DFT results

[HSE12] Y6InBiO2 (space group Fm-3m): D(E) averaged from about 0.4 eV below to about 0.4 eV above E_F = 0.690 states/eV per atom
[DFT-LDA] Ga3BAsBi3 (space group Cm): D(E) averaged from about 0.4 eV below to about 0.4 eV above E_F = 0.097 states/eV per atom
[HSE06 hybrid DFT] Ta4Ni3 (space group P6/mmm): D(E) averaged from about 0.4 eV below to about 0.4 eV above E_F = 0.657 states/eV per atom, Voigt–Reuss–Hill shear modulus = 129.0 GPa, modulus of elasticity (Hill average) = 325.4 GPa, c11 = 433.9 GPa, c12 = 120.2 GPa, c13 = 126.8 GPa
[DFT (PBEsol)] ZrTiSi (space group P4/nmm): D(E) averaged from about 0.4 eV below to about 0.4 eV above E_F = 0.831 states/eV per atom
[BLYP] GaBNSb (space group Cm): D(E) averaged from about 0.4 eV below to about 0.4 eV above E_F = 0.135 states/eV per atom
[HSE06 hybrid DFT] TaVAl (space group Imma): D(E) averaged from about 0.4 eV below to about 0.4 eV above E_F = 0.548 states/eV per atom
[r2SCAN meta-GGA] BaCaNb2B8 (space group Immm): D(E) averaged from about 0.4 eV below to about 0.4 eV above E_F = 0.264 states/eV per atom, frequency of the highest optical mode at Γ in the computed cell = 798.1 1/cm, energy relative to the composition-weighted average of CaNbB4 and BaNbB4 in their P6/mmm forms = 48.59 meV per atom
[SCAN] NbW3Si8 (space group Pmmm): D(E) averaged from about 0.4 eV below to about 0.4 eV above E_F = 0.203 states/eV per atom
[DFT-LDA] D019 MoIr3: D(E) averaged from about 0.4 eV below to about 0.4 eV above E_F = 0.617 states/eV per atom
[r2SCAN meta-GGA] TiZn (space group Pmma), lattice parameters set to TiAl values: D(E) averaged from about 0.4 eV below to about 0.4 eV above E_F = 0.905 states/eV per atom, free-carrier plasma energy averaged over all directions = 3.459 eV, direction-averaged resistivity scaling figure of merit (ρ_0λ) = 13.01 10⁻¹⁶ Ω m²
[DFT (PBEsol)] Sc2SnTe (space group C2/m) (remark: doubtful: it relaxed to a cell whose proportions differ from the given one's by over 8%): D(E) averaged from about 0.4 eV below to about 0.4 eV above E_F = 0.355 states/eV per atom, frequency of the highest optical mode at Γ in the computed cell = 224.1 1/cm
[HLE17] Mg7ZnSn4 (space group P-43m): D(E) averaged from about 0.4 eV below to about 0.4 eV above E_F = 0.133 states/eV per atom
[MS2] W2C (space group I4/mcm): D(E) averaged from about 0.4 eV below to about 0.4 eV above E_F = 0.505 states/eV per atom
[r2SCAN meta-GGA] Hf5ZrO6 (space group P-6), +4.5% shear strain between [1-100] and [0001]: D(E) averaged from about 0.4 eV below to about 0.4 eV above E_F = 0.043 states/eV per atom, strain energy per atom = 11.44 meV per atom, σ_shear = 6.491 GPa
[DFT (PBEsol)] BaSr3Ga4Si4 (space group P-6m2): D(E) averaged from about 0.4 eV below to about 0.4 eV above E_F = 0.393 states/eV per atom, Voigt–Reuss–Hill shear modulus = 43.14 GPa, modulus of elasticity (Hill average) = 103.4 GPa, c11 = 135.8 GPa, c12 = 39.33 GPa, c13 = 25.10 GPa
[HSE06 hybrid DFT] ZrTaAlC (space group Cm): D(E) averaged from about 0.4 eV below to about 0.4 eV above E_F = 0.271 states/eV per atom, energy relative to the composition-weighted average of Zr2AlC and Ta2AlC in their R3m forms = -0.333 meV per atom
[r2SCAN meta-GGA] LaCo3Al2 (space group P6/mmm): D(E) averaged from about 0.4 eV below to about 0.4 eV above E_F = 0.639 states/eV per atom, spin polarisation near the Fermi level = -9.52 %, highest spin moment of any atom = 1.485 Bohr magnetons
[r2SCAN meta-GGA] MgGa2Se4 (space group Cmcm): D(E) averaged from about 0.4 eV below to about 0.4 eV above E_F = 0.267 states/eV per atom
[r2SCAN meta-GGA] NbAuZn2 (space group Cmmm): D(E) averaged from about 0.4 eV below to about 0.4 eV above E_F = 0.383 states/eV per atom, frequency of the highest optical mode at Γ in the computed cell = 224.1 1/cm
[r2SCAN meta-GGA] HfTiNbSe6 (space group R3): D(E) averaged from about 0.4 eV below to about 0.4 eV above E_F = 0.460 states/eV per atom
[r2SCAN meta-GGA] CaPd2As4 (space group I4/mmm): D(E) averaged from about 0.4 eV below to about 0.4 eV above E_F = 0.289 states/eV per atom, frequency of the highest optical mode at Γ in the computed cell = 285.6 1/cm
[r2SCAN meta-GGA] Hf6Al3CN2 (space group C2/m): D(E) averaged from about 0.4 eV below to about 0.4 eV above E_F = 0.291 states/eV per atom
[DFT (PBEsol)] Pd (space group Fm-3m): D(E) averaged from about 0.4 eV below to about 0.4 eV above E_F = 1.771 states/eV per atom, free-carrier plasma energy averaged over all directions = 7.474 eV, direction-averaged resistivity scaling figure of merit (ρ_0λ) = 4.066 10⁻¹⁶ Ω m² [lab value: plasma energy 5.46 eV (Drude fit by eye to infrared optical constants)]
[MS-PBEl] Be5NbO6 (space group C2/m) (remark: doubtful: a missing or small moment may come from starting with too little spin, or none): D(E) averaged from about 0.4 eV below to about 0.4 eV above E_F = 0.300 states/eV per atom
[HSE06 hybrid DFT] Au2Ag8InSb (space group C2/m), under 2.5 GPa (remark: doubtful): D(E) averaged from about 0.4 eV below to about 0.4 eV above E_F = 0.208 states/eV per atom
[BEEF-vdW] ZrTiNbGa (space group Cmm2): D(E) averaged from about 0.4 eV below to about 0.4 eV above E_F = 1.123 states/eV per atom
[HSE06+D3(BJ)] WTiSe3Te (space group P3m1), (0001) in-plane biaxial strain of -1.5%: D(E) averaged from about 0.4 eV below to about 0.4 eV above E_F = 0.286 states/eV per atom, strain energy per atom = 5.972 meV per atom, average in-plane normal stress (+ tensile, − compressive) = -2.854 GPa
[DFT-LDA] Y2PTe (space group C2/m): D(E) averaged from about 0.4 eV below to about 0.4 eV above E_F = 0.367 states/eV per atom
[r2SCAN meta-GGA] Sc6AsPS4 (space group C2/m): D(E) averaged from about 0.4 eV below to about 0.4 eV above E_F = 0.439 states/eV per atom
[r²SCAN+rVV10] MgMoRh2 (space group Cmmm): D(E) averaged from about 0.4 eV below to about 0.4 eV above E_F = 0.621 states/eV per atom
[HSE06 hybrid DFT] MgNiPdAl (space group I4/mmm): D(E) averaged from about 0.4 eV below to about 0.4 eV above E_F = 0.344 states/eV per atom, frequency of the highest optical mode at Γ in the computed cell = 335.3 1/cm, energy relative to the composition-weighted average of MgNi2Al and MgPd2Al in their P4/mmm forms = 21.70 meV per atom
[DFT (PBEsol)] Fe2PdPtNi4B4 (space group Amm2): D(E) averaged from about 0.4 eV below to about 0.4 eV above E_F = 0.775 states/eV per atom, spin polarisation near the Fermi level = -25.55 %, frequency of the highest optical mode at Γ in the computed cell = 562.9 1/cm, highest spin moment of any atom = 1.874 Bohr magnetons, energy relative to the composition-weighted average of FePdNi2B2 and FePtNi2B2 in their Fmm2 forms = -0.412 meV per atom